Computed values

According to r2SCAN meta-GGA, tetragonal BaY2NiO5 (P4/mbm) (non-spin-polarized) has a bulk modulus B_0 of 155 GPa. At the r2SCAN+rVV10 level, trigonal CaMg2Cl6 (P-31m) shows an E_f of -2.40 eV/atom. At the r2SCAN meta-GGA level, trigonal Ca3Al2Si6(01-11) surface (P-3m1) shows an E_vac − E_F of 3.89 eV. At the r2SCAN meta-GGA level, D023 ZrAl3 (I4/mmm) shows an E_f of -0.53 eV/atom. Experimentally, ZrAl3 (I4/mmm) has a formation enthalpy of -196 kJ/mol (Knudsen effusion). At the r2SCAN meta-GGA level, orthorhombic Mn4CoSb4 (Pmm2) shows an atomic volume of 19.6 Å³ per atom. According to r2SCAN+rVV10, BaCd (Pm-3m) has an E_f of -0.34 eV/atom. According to r2SCAN+rVV10, Li8HgCd3Cl16 (Pm) has an atomic volume of 20.4 Å³ per atom. According to DFT (PBE), the (001) surface of HfSiSe (P4/nmm) has a surface formation energy of 0.06 J/m^2. According to DFT (PBE), Pd grown on Rh(100) at 390 K with a deposition rate of 0.3 ML/s has an energy barrier for adatom migration on a terrace of 0.725 eV and a downward interlayer diffusion barrier of 0.814 eV. According to NEVPT2, rhombohedral KInO2 (R-3m) has a ⁴A2→⁴T2 transition energy of Cr³⁺ of 1.88 eV and a Cr³⁺ ⁴T1(F) band energy of 2.86 eV. According to r2SCAN meta-GGA, trigonal PtAg2(10-10) surface (P-3m1) has an E_vac − E_F of 4.49 eV. At the r2SCAN meta-GGA level, tetragonal ordered Mg0.5Zn0.5O (I41/amd) shows an E_f of -2.26 eV/atom.